Simulation summary

[the study of doping limits (r2SCAN+rVV10, against HSE06's band edges)] orthorhombic Cs2GeTe4 in Pnma, #62: n-type doping limit below the CBM = -0.31 eV
[r2SCAN, from the Fermi surface] hexagonal Al5BaSr2 in P6_3/mmc, #194: direction-averaged plasma frequency = 2.86 eV
[r2SCAN+D4] Cd5OS4 in I-4: density = 5.11 g/cc, energy above the lowest-energy combination of other phases = 42 meV/atom
[r2SCAN+rVV10] monoclinic C6H4N2S4 in P2_1/c, #14: density = 1.80 g/cc, energy above the lowest-energy combination of other phases = 351 meV/atom, E_coh = 4.64 eV per atom
[r2SCAN] Ta2Se2S in P21/m, (10-1) surface: surface energy per unit area = 0.18 J/m2
[RPBE] monoclinic AgIn3Na2 in Cm, #8, (10-1) surface (remark: on the second side of (10−1), next to Ag, In and Na): activation barrier E_a for dissociating gaseous N2 on the surface, calculated with the RPBE functional = 4.12 eV, RPBE energy barrier for N2 dissociation from the molecularly adsorbed state = 4.19 eV, transition-state energy E_TS for dissociative adsorption of N2 with the RPBE functional = 4.122 eV
[r2SCAN] CaNi2As2 in I4/mmm: average volume per atom = 16.3 A^3/atom
[G₀W₀@r2SCAN] monoclinic INaO6Pb2 in P2_1/c, #14: calculated E_g^G₀W₀ = 4.90 eV
[r2SCAN] monoclinic Ir2O12Y5 in C2/m, #12: density = 6.74 g/cc, energy above the lowest-energy combination of other phases = 9 meV/atom, E_coh = 6.50 eV per atom
[r2SCAN] CsGaS2-mC16 in C2/c: average volume per atom = 31.6 A^3/atom [measured: volume 30.83 Å³/atom (diffraction)]
[r2SCAN, against HSE06's band edges] orthorhombic Al2N3Y in Cmc2_1, #36, Ag in an interstitial position: donor ionization energy ΔE_D from the conduction band edge = 0.11 eV, E_A − E_V = 3.27 eV, ionization energy of the deepest defect level, measured from the nearer band edge = 0.46 eV
[r2SCAN+rVV10, harmonic] tetragonal AgGaHg2Te4 in I-42m, #121: lowest Γ-point optical phonon frequency (r2SCAN, negative if imaginary) = 19 1/cm, r2SCAN maximum zone-center phonon frequency without the nonanalytic correction = 198 1/cm, min. cell-doubling phonon freq. (r2SCAN, imaginary as negative) = 12 1/cm, max. imag. phonon freq. (r2SCAN, listed as negative, 0 if none) = 0 1/cm, highest r2SCAN phonon frequency = 205 1/cm, first moment of the normalized r2SCAN phonon density of states = 100 1/cm